Computed values

1. rhombohedral Bi (R-3m), +1.5% uniaxial strain along [1-100]: AM05 E_strain 1.179 meV per atom, axial stress under uniaxial loading (tensile positive) 0.715 GPa
2. Pb4Sb2S5Te2 (R-3m), -0.8% uniaxial strain along [1-100]: rev-vdW-DF2 (remark: doubtful: the gap is so narrow that the bands may be inverted) electron effective mass m* 0.09 m₀
3. Cu2MnHfS4 (I-42m): MACE-MPA-0 (machine-learned potential) (remark: not the ground state) lowest zone-centre optic mode frequency (negative when imaginary) 55.32 cm-1
4. CoF6NiRb2 (P4/mmm): DFT-r2SCAN highest spin magnetic moment among all atomic sites 2.770 μB
5. IMgN3Zr2 (P4/mmm): BLYP ΔHf -1.43 eV atom⁻¹
6. body-centered cubic elemental sodium: DFT-PBEsol volume 36.3 Å^3/atom [experiment: volume 39.49 Å³/atom (293 K, diffraction)]
7. Cs2AgInCl6 double perovskite (Fm-3m), -1% uniaxial strain along [111]: MACE-MPA-0+D3(BJ) (machine-learned potential) E_strain 0.253 meV per atom, axial stress under uniaxial loading (tensile positive) -0.282 GPa
8. alpha-PbO2-type tin(IV) oxide: DFT-PBEsol computed lowest direct band-gap energy E_dir 1.219 eV [experiment: SnO2 (Pbcn): band gap 3.74 eV (film, optical transmission)]